compound & space group & case & method & remark & mean atomic volume [Å³ per atom] & experiment \\
\hline
Cs3RbPd2H4 & Amm2 & - & DFT (PBEsol) & - & 25.0 & - \\
ordered MgZnHf$_{0.5}$Ti$_{0.5}$Ir & No. 115 & - & r2SCAN+SOC & - & 15.8 & - \\
In$_3$N$_2$As & No. 119 & - & r2SCAN meta-GGA & - & 19.2 & - \\
CaCdPH & P63mc & - & PET-OMat-S (machine-learned potential) & - & 19.3 & - \\
HgInTeI & No. 156 & biaxially strained by +1.6% in the (0001) plane & HSE06+D3 & - & 38.0 & - \\
Ta$_8$Ge & No. 139 & - & r2SCAN+SOC & - & 17.7 & - \\
Fe$_4$Pt$_3$Ni & No. 47 & - & GAM & - & 13.7 & - \\
inverse trirutile WV$_2$O$_6$ & - & [100] axis strained uniaxially by +1.5% & r2SCAN meta-GGA & - & 10.5 & unstrained WV2O6 (P42/mnm): volume 10.54 Å³/atom (diffraction) \\
Mn$_2$Ni$_4$PtPd & No. 47 & biaxially strained by +2.25% in the (001) plane & MACE-MPA-0 (machine-learned potential) & - & 13.1 & - \\
CaAgAuSiTe$_3$Se & No. 1 & - & DFT (PBEsol) & - & 28.0 & - \\
Mg$_5$BeNiS$_8$ & No. 71 & - & PBE0 & - & 17.3 & - \\
ordered Sc$_{0.5}$Ga$_{0.5}$N & No. 164 & - & MACE-MPA-0 (machine-learned potential) & - & 10.6 & - \\
ZnBi2 & P6/mmm & - & SevenNet-0 (machine-learned potential) & doubtful: it relaxed to a cell whose proportions differ from the given one's by over 8% & 29.8 & - \\
ordered PdGe$_{0.5}$Si$_{0.5}$ & No. 26 & - & r2SCAN meta-GGA & - & 15.5 & - \\
SrCo$_3$V$_4$O$_{12}$ & No. 204 & - & r2SCAN meta-GGA & - & 10.0 & - \\
Pd2AuCuSn4 & P312 & - & DFT (PBEsol) & - & 20.0 & - \\